Within r²SCAN, cubic perovskite SrNbO3 (Pm-3m) is found to have an average volume per atom of 13.2 Å³ per atom. As measured, SrNbO3 (Pnma) has a volume of 13.07 Å³/atom (diffraction).
Within rev-vdW-DF2, NiPS3 (C2/m) is found to have an average volume per atom of 18.1 Å³ per atom.
Mn3SSe2 (C2/m, #12) was studied in LAK, where its electron effective mass m* equals 1.18 m0.
Within HSE06@PBE, SiGe3O8 (Pmmm, #47) is found to have a calculated band gap of 3.89 eV.
SrB6 (strontium boride) (Pm-3m, #221) was studied in DFT-LDA, where its calculated band gap equals 0.00 eV. In experiments on it, the band gap is 1.0 eV (cubic hexaboride (CaB6 type), 20 K, ARPES).
PtPdSe4 (P21/c, #14) was studied in optB88-vdW, where its average volume per atom equals 23.3 Å³ per atom.
NbW2MoS8 (P3m1, #156) was studied in GFN1-xTB (tight binding), where its C33 equals 88.53 GPa and its C44 equals 2.73 GPa.
Within GGA-PBEsol, a freestanding sheet of WS2 (tungsten(IV) sulfide) (+0.5% in-plane biaxial strain) is found to have an ionization potential (IP) of 5.73 eV.
Within PW91, MnP-type PdSn (+0.5% (010) biaxial strain) is found to have a DOS within ~0.2 eV of E_F of 0.240 states/eV per atom.
NbN (niobium(III) nitride) (Fm-3m, #225) (under 3 GPa pressure) was studied in GGA-PBEsol, where its a-axis lattice constant equals 4.366 Å, its ρ equals 8.535 g/cm3, its average nearest-neighbor distance equals 2.183 Å, its minimum first-shell distance around Nb equals 2.183 Å, its maximum first-shell Nb–neighbour separation r_max equals 2.183 Å and its dilatation ΔV/V equals -0.877 %. When NbN (cubic, Fm-3m) at ambient pressure is measured, a = 4.39 Å (298 K). When NbN (δ, cubic, Fm-3m) at ambient pressure is measured, the density is 8.3 g/cm³.
Within r²SCAN, W6Mo (Fmmm, #69) (+2% (010) biaxial strain) is found to have a DOS within ~0.2 eV of E_F of 0.454 states/eV per atom, an E_strain of 20.11 meV/atom and an average of the two in-plane principal stresses (tension taken as positive) of 9.804 GPa.
Within PET-OMat-S (machine-learned potential), Cs2PbCdBr6 (P4/mmm, #123) (remark: without LO-TO splitting) is found to have a maximum zone-center phonon frequency (no LO-TO splitting) of 150 cm-1.